{"compound": "Mn2In2N3Cl3", "space_group": "P-6m2", "method": "PET-OMat-S (machine-learned potential)", "V/N [A^3/atom]": 17}
{"compound": "ThCr2Si2-type Rh2BaAs2", "space_group": "I4/mmm", "system": "-1% [100] uniaxial strain", "method": "PW91", "V/N [A^3/atom]": 22}
{"compound": "ordered Hf0.5Ti0.5O2", "space_group": "I-4m2", "system": "biaxial ε∥ = +0.8%, (001) plane", "method": "MACE-MPA-0 (machine-learned potential)", "V/N [A^3/atom]": 13}
{"compound": "tetragonal FeCo", "system": "under 7.5 GPa", "method": "MEAM (force field)", "V/N [A^3/atom]": 11, "expt.": "FeCo (Pm-3m) at ambient pressure: volume = 11.66 Å³/atom (diffraction)"}
{"compound": "MoAgO3", "space_group": "Pm-3m", "method": "r2SCAN", "V/N [A^3/atom]": 12}
{"compound": "Cu3ZrO4", "space_group": "P2/m", "system": "under 1.5 GPa", "method": "PET-OMat-S (machine-learned potential)", "V/N [A^3/atom]": 13}
{"compound": "Na2MnZnSb2", "space_group": "P-4m2", "system": "+3% biaxial strain in the (001) plane", "method": "PBE", "V/N [A^3/atom]": 25}
{"compound": "MoSb2", "space_group": "Pnnm", "system": "biaxial ε∥ = +1.6%, (001) plane", "method": "PET-OMat-S (machine-learned potential)", "V/N [A^3/atom]": 25}